DFT (PBEsol) run on TeO₂ in Ima2, #46 finished: volume = 16.2 Å³/atom [experiment: TeO2 (P41212): volume = 14.66 Å³/atom (diffraction)]
SOGGA run on vanadium platinum boride V₃PtB₄ in Pmmm, #47, biaxially strained by +3% in the (001) plane finished: density of states within about 0.2 eV of the Fermi level = 0.745 states/eV per atom
PBEsol+DMFT run on Ag-Co compound AgCo₄ in I4/m, #87 finished: largest lasting moment of a d shell in the paramagnet = 1.002 μB, largest instantaneous moment of a d shell = 1.666 μB, mass enhancement of the quasiparticles = 2.805
hybrid DFT (HSE06) run on manganese chloride MnCl₃ in R3̄, #148 finished: largest spin moment on one atom = 3.907 μB
DFT (PBEsol) run on elpasolite Cs₂KCrF₆ finished: volume = 17.9 Å³/atom [experiment: volume = 18.25 Å³/atom (diffraction)]
HSE12 run on LaGaO3 in Imma finished: calculated band gap = 5.77 eV [experiment: LaGaO3 (orthorhombic perovskite, Pnma): band gap = 4.4 eV]
hybrid DFT (HSE06) run on Ni-Au-Ag-In compound Ni₂AuAgIn₂ in Amm2, #38 (remark: doubtful: it includes the strain energy of another functional's geometry) finished: formation energy = -0.10 eV/atom
DFT (r2SCAN) run on molybdenum titanium hafnium nitride Mo₂Ti₃Hf₂N₇ in R3m, #160, with the lattice vectors of Cr₂Ti₃Hf₂N₇ finished: mean distance to the nearest neighbour = 2.135 Å, mean distance from the Mo site to its 6 nearest neighbours = 2.173 Å